Calculated properties

YAgAu$_2$ (space group P4/mmm, No. 123)
functional: DFT (PBEsol)
remark: without LO-TO splitting
top optical phonon: 154 cm⁻¹

InGa2Al3As4Sb2 (space group Cm), -1.5% uniaxial strain along [100]
functional: PET-OMAD-S (machine-learned potential)
lowest optical phonon at the zone centre (negative if imaginary): 37.83 cm⁻¹

AgHg$_2$BS$_4$ (space group Pmn2$_1$, No. 31)
functional: DFT (r2SCAN)
energy of formation: -0.30 eV per atom

PtPd2Zn (space group Pmmm)
functional: DFT (PBEsol)
calculated band gap: 0.00 eV

CaMo$_2$O$_4$ (space group I4$_1$/amd, No. 141)
functional: hybrid DFT (HSE06)
calculated band gap: 2.33 eV

delta′-NbN, +1% biaxial strain parallel to (11$\bar{2}$0)
functional: mBEEF
volume: 10.6 Å³ per atom
measured: unstrained NbN (P63/mmc): volume 10.55 Å³/atom (diffraction)

MgCd$_2$Zn$_2$Se$_5$ (space group I$\bar{4}$m2, No. 119)
functional: DFT-LDA
mean electron mass: 0.08 electron masses

Hf$_4$N$_4$At$_3$Br (space group Fmm2, No. 42)
functional: vdW-DF2
volume: 26.4 Å³ per atom